DFT results

Compound, Symmetry, Theory, Remark, Result, expt.
Pb6CdTe7, I4/mmm, PET-OMAD-S (machine-learned potential), without LO-TO splitting, top zone-centre optical mode 125 1/cm, -
Lu2IClBr4, P1, TASK, doubtful, electron effective mass m* 1.08 m_e, -
Si-III, -, PBEsol, -, "theoretical Vickers hardness (Hv, empirical model) 9.297 GPa; longitudinal sound speed in the polycrystalline material 8.140 km/s; polycrystalline shear wave velocity 4.872 km/s; Debye characteristic temperature from elastic data 612.6 K", "Debye temperature 517 K (polycrystal, calorimetric, low-temperature heat capacity); Si (Fd-3m): microindentation hardness 1150 kgf/mm², longitudinal speed of sound 9101 m/s; Si (diamond, Fd-3m): transverse speed of sound 5845 m/s, or 5.845 km/s (298 K)"
trigonal NaBaLaI6, P3, WC, doubtful, electron effective mass m* 7.89 m_e, -